Simulation summary

Within PBEsol, Hf5CrN6 in P4/mmm is found to have an atomic volume of 11.0 Å³/atom.
Within LDA, Cd2ZnTe3 in P3m1, no. 156 (-2.4% biaxial strain in the (0001) plane) is found to have a theoretical Eg (direct) of 0.320 eV.
La2VMoN4 in P-6m2 (+1% biaxial strain in the (0001) plane) was studied in PBEsol, where its theoretical energy band gap equals 0.00 eV.
Within PBE, MoReS2Se2 in P-6m2 (+0.5% biaxial strain in the (0001) plane) is found to have a density of electronic states g(E) within roughly 0.2 eV on either side of the Fermi level of 0.518 states/eV per atom.
Ta3NbO10 in Pm (-2.4% biaxial strain in the (010) plane) was studied in PBE, where its atomic volume equals 13.5 Å³/atom.
Within rVV10, SrSnO2 in Cmc2_1, no. 36 is found to have a lowest zone-center optical phonon frequency (negative if imaginary) of -118.6 1/cm.
CuZnSn2O6 in R3, no. 146 was studied in rVV10, where its density of electronic states g(E) within roughly 0.2 eV on either side of the Fermi level equals 0.408 states/eV per atom, its spin polarisation in the vicinity of the Fermi level equals -99.98 % and its largest atomic spin magnetic moment equals 0.631 Bohr magnetons.
Hf2SnSiO8 in I-4m2 (-3% biaxial strain in the (110) plane) was studied in PBEsol, where its hole effective mass mh* harmonically averaged over directions equals 3.362 mₑ, its total energy per atom referenced to zero strain equals 21.08 meV per atom and its average of the two in-plane principal stresses (tension taken as positive) equals -9.591 GPa.
TaWMo2P4 in Pmm2, no. 25 (+1.6% biaxial strain in the (001) plane, other dimensions held) was studied in RPBE, where its density of electronic states g(E) within roughly 0.2 eV on either side of the Fermi level equals 0.405 states/eV per atom, its total energy per atom referenced to zero strain equals 12.52 meV per atom and its average of the two in-plane principal stresses (tension taken as positive) equals 7.923 GPa.
Within LDA, Pb2SrIrO6 in Fm-3m, no. 225 is found to have an E_form of -1.65 eV atom⁻¹.
ScGaN2 in R-3m was studied in PET-OMAD-S (machine-learned potential) (remark: without LO-TO splitting), where its top zone-centre optical mode equals 627 1/cm.
Within r²SCAN+rVV10, rock-salt LaAs in Fm-3m (remark: doubtful: the gap is so narrow that the bands may be crossed or inverted) is found to have a theoretical Eg (direct) of 0.357 eV.
Within PBE, L12 ScGa3 in Pm-3m, no. 221 is found to have an E_form of -0.50 eV atom⁻¹.
Within MACE-MPA-0 (machine-learned potential), AgCu4NiSn2 in Amm2, no. 38 is found to have a lowest zone-center optical phonon frequency (negative if imaginary) of 61.35 1/cm.
Within rVV10, Pb2ZrHfO6 in P4mm (on the lattice of Pb2ZrTiO6) is found to have a theoretical Eg (direct) of 2.637 eV.
Within LAK, Ti2Nb3CrN6 in P3m1, no. 156 is found to have a theoretical energy band gap of 0.00 eV.
Ag3Cu3SnSb in Pmm2, no. 25 was studied in PET-OMAD-S (machine-learned potential), where its E_form equals 0.07 eV atom⁻¹.
Within PBE+U, TlVO2 in P2_12_12_1, no. 19 is found to have a largest atomic spin magnetic moment of 1.900 Bohr magnetons.
trigonal Te in P3121 (+2% biaxial strain in the (0001) plane) was studied in PBEsol, where its atomic volume equals 32.5 Å³/atom. In the lab, unstrained Te (P3121) shows a volume of 33.99 Å³/atom (diffraction).
Within PBE, β-TiBr3 (+3.6% biaxial strain in the (0001) plane) (remark: doubtful) is found to have a density of electronic states g(E) within roughly 0.2 eV on either side of the Fermi level of 0.631 states/eV per atom and a spin polarisation in the vicinity of the Fermi level of 62.21 %.
cubic AlBiO3 was studied in r2SCAN, where its atomic volume equals 10.6 Å³/atom.
Within Tersoff (force field), SiGe in Ama2 (+1% uniaxial strain along [010]) is found to have a lowest zone-center optical phonon frequency (negative if imaginary) of 125.5 1/cm.
Within LDA, V2TaNbO8 in Pm, no. 6 (no spin) is found to have a density of electronic states g(E) within roughly 0.4 eV on either side of the Fermi level of 0.702 states/eV per atom.
KLaZr2O6 in I-42m, no. 121 was studied in PBEsol, where its E_form equals -3.27 eV atom⁻¹.
Within rev-vdW-DF2, SnGe3SSe3 in Pm, no. 6 (+3% uniaxial strain along [001]) is found to have a longest center-to-vertex distance in the Se coordination polyhedron of 2.843 Å and a mean transverse normal strain of -0.449 %.
GeTiO3 in P4mm, no. 99 was studied in PBEsol, where its atomic volume equals 12.4 Å³/atom.
Within PBEsol, ZrNbCSi in R3m, no. 160 is found to have an atomic volume of 14.8 Å³/atom.
Within r2SCAN, BaTiGe in P4/nmm, no. 129 (-0.8% biaxial strain in the (001) plane) is found to have a theoretical energy band gap of 0.00 eV.
In5Sn in R32, no. 155 was studied in PBE+SOC (remark: doubtful: the k-mesh, or the interpolation on it, may be too coarse), where its density of electronic states g(E) within roughly 0.2 eV on either side of the Fermi level equals 0.521 states/eV per atom.
Within PBEsol, Eu2CrMnSb4 in Imm2 is found to have a largest atomic spin magnetic moment of 6.686 Bohr magnetons.
Co3NiSi8 in Pm-3m (-1.5% biaxial strain in the (110) plane) was studied in PBE, where its theoretical energy band gap equals 0.00 eV.
RuCo2NiSi8 in C2/m (-2% biaxial strain in the (100) plane) was studied in r2SCAN, where its density of electronic states g(E) within roughly 0.4 eV on either side of the Fermi level equals 0.322 states/eV per atom, its total energy per atom referenced to zero strain equals 10.38 meV per atom and its average of the two in-plane principal stresses (tension taken as positive) equals -6.290 GPa.